compound	space group	system	theory	remark	result	measured
aeschynite-type YFeWO6	-	-	r2SCAN+U	-	bulk modulus 177 GPa	-
titanium aluminum antimonide Ti5AlSb3	Cmcm, no. 63	-	DFT (r2SCAN)	-	calculated band gap 0.0 eV	-
Li2MgSn6B16N16Se14	P3, no. 143	-	r2SCAN+rVV10	-	cell volume per atom 16 Å³ per atom	-
tungsten diarsenide (WAs2)	C2/m, no. 12	(20-1) slab, slab: large	DFT (r2SCAN)	-	*H2O adsorption energy ΔE from r2SCAN -0.23 eV; *NH3 adsorption energy ΔE from r2SCAN -0.62 eV; r²SCAN relative adsorption energy ΔΔE_ads(H2O − NH3) 0.40 eV	-
KH2S3	P1, no. 1	-	a learned potential, harmonic, on a structure that the potential relaxed and DFT didn't	-	frequency of the softest zone-centre optic mode with a machine-learning interatomic potential (negative when imaginary) 39 1/cm; highest zone-centre mode wavenumber from an ML force field neglecting LO/TO splitting 2610 1/cm; phonon ω_min over cell-doubling q (ML potential, < 0 if imaginary) 22 1/cm; wavenumber of the largest imaginary mode from a machine-learned force field (written as negative, 0 if absent) 0 1/cm; upper limit of the phonon spectrum predicted by an ML potential 2616 1/cm; MLIP-predicted mean phonon wavenumber 518 1/cm	-
hexagonal yttrium oxysulfide	P-3m1, no. 164	-	DFT (r2SCAN)	-	calculated band gap 3.4 eV	band gap 4.6 eV
B3AsO6	P2_12_12_1, no. 19	-	DFT (r2SCAN)	-	cell volume per atom 13 Å³ per atom	-
IrPO4	Cmcm, no. 63	-	r2SCAN+rVV10	-	bulk modulus 150 GPa	-
scandium hafnium nitride Sc4Hf7N12	C2/m, no. 12	-	DFT (r2SCAN)	-	cell volume per atom 12 Å³ per atom	-
Ho2Hf2O7 pyrochlore	-	-	DFT (r2SCAN)	-	shear modulus 105 GPa; modulus of elasticity in tension 266 GPa	-
MgBe2Te3	Cmc21	-	r2SCAN+rVV10	-	shear modulus 27 GPa; modulus of elasticity in tension 69 GPa	-
Sc6Ta3C8Br	P63/mmc	-	DFT (r2SCAN)	-	cell volume per atom 13 Å³ per atom	-
ordered CaMg0.5Cd0.5S2	P4/mmm, no. 123	-	DD-RSH-CAM with spin-orbit coupling	-	calculated band gap 1.9 eV	-
thallium molybdenum oxide Tl6Mo2O9	Fm-3m, no. 225	-	hybrid DFT (HSE06)	-	calculated band gap 2.4 eV	-
intermetallic Sr3Pd15Bi2	P4/mmm, no. 123	-	DFT (r2SCAN)	-	shear modulus 36 GPa; modulus of elasticity in tension 97 GPa	-
MgNiIn4Al4F30	P-1, no. 2	(11-2) slab	r2SCAN+rVV10	about 0.9 eV more on a face of like energy	ionisation energy I at the semilocal level 9.86 eV; EA (semi-local DFT) 8.05 eV	-